PBEsol predicts that CrNi intermetallic (Pm$\bar{3}$m) has a largest spin moment on one atom of 2.396 μB.
r²SCAN+SOC gives BaFeTeO6 (P312) a net moment of 0.22 μB/atom.
r²SCAN+D3(BJ) predicts that C$_{6}$H$_{3}$I$_{2}$NO$_{3}$ (P$\bar{1}$) has a volume of 14.4 Å³/atom. Measurements on it find a volume of 14.42 Å³/atom (120 K, diffraction).
r2SCAN predicts that EuMg$_{2}$La intermetallic (Fm$\bar{3}$m) has an energy of formation of -0.11 eV/atom.
MACE-MPA-0 (machine-learned potential) predicts that Cu$_{2}$HgSiSeTe$_{3}$ (Cm) (+3% biaxial strain in the (100) plane, other dimensions held) has an energy relative to the unstrained cell of 16.07 meV/atom and a mean in-plane stress, positive in tension of 2.896 GPa.
SCAN+rVV10 gives D1a MoNi$_{4}$ a density of states within about 0.2 eV of the Fermi level of 0.972 states/eV per atom.
rMS-RPBEl gives MoReS4 (P-6m2) a calculated band gap of 0.00 eV.
DSH gives the sodium mercury sulfide NaHgS (C2/m) (on the lattice of NaHgSe) a calculated band gap of 3.01 eV.
HSE06 predicts that BaYb2NiO5 (Immm) has a volume of 13.0 Å³/atom. As measured, it has a volume of 13.11 Å³/atom (diffraction).
PBEsol predicts that Sn$_{3}$Hg$_{3}$Se$_{2}$Te$_{4}$ (C2/m) (C2/m order with 33% unlike pairs) has an energy of formation of -0.21 eV/atom.
rev-vdW-DF2 gives InGa$_{7}$Se$_{5}$S$_{3}$ (P3m1) a hole mass (harmonic mean over directions) of 0.265 m_e.
rev-vdW-DF2 gives Li$_{2}$Bi$_{2}$O$_{2}$SSe (P4mm) a bulk modulus of 68 GPa.
r2SCAN predicts that Y$_{2}$Zn$_{2}$In intermetallic (P4/mbm) has a calculated band gap of 0.00 eV.
r2SCAN gives Mn$_{4}$Co$_{5}$ intermetallic (I4/mmm) a net moment of 2.53 μB/atom.
r2SCAN predicts that pentacopper silicide (Amm2) has a lattice constant a of 4.101 Å, a lattice constant b of 2.656 Å, a lattice constant c of 12.82 Å, a density of 8.226 g/cm³ and a mean distance to the nearest neighbour of 2.494 Å. In experiments on Cu5Si (cubic, P4332), the density is 7.9 g/cm³.
r2SCAN predicts that Na$_{6}$AsPS$_{8}$ (Pm) (+2% uniaxial strain along [001]) (remark: doubtful) has a mean electron mass of 1.99 m_e.
HSE12s predicts that UCu$_{2}$Sn$_{2}$ intermetallic (P4/nmm) has a calculated band gap of 0.00 eV.
SevenNet-l3i5 (machine-learned potential) gives cubic Ba2NbIrO6 (Fm-3m, cubic) a lowest optical phonon at the zone centre (negative if imaginary) of 106.5 cm⁻¹.
PET-OMat-S (machine-learned potential) predicts that TaPd$_{2}$Cu intermetallic (P4/mmm) (remark: without LO-TO splitting) has a top optical phonon of 209 cm-1.
r2SCAN predicts that the molybdenum thallium bromide MoTlBr$_{6}$ (Fm$\bar{3}$m) has a density of 3.412 g/cm³, a mean distance to the nearest neighbour of 2.592 Å, a lattice constant a of 11.49 Å and a mean distance from the Br site to its first shell of neighbours of 2.499 Å.
r²SCAN+D3(BJ) predicts that TiSn$_{2}$Se$_{3}$S$_{3}$ (R3) (on the lattice of HfSn2Se3S3) has a mean distance to the nearest neighbour of 2.538 Å and a mean distance from the Ti site to its 6 nearest neighbours of 2.554 Å.
r2SCAN predicts that Ta4V3CrFe4 (P2/m) has a volume of 13.5 Å³/atom.
r2SCAN gives Ni$_{3}$In$_{2}$Bi intermetallic (P6$_{3}$/mmc) a density of states within about 0.4 eV of the Fermi level of 0.509 states/eV per atom and an energy relative to the P-6m2 order of 8.346 meV/atom.
HSE06 predicts that GdHgAsO (P4/nmm) has a net moment of 1.75 μB/atom.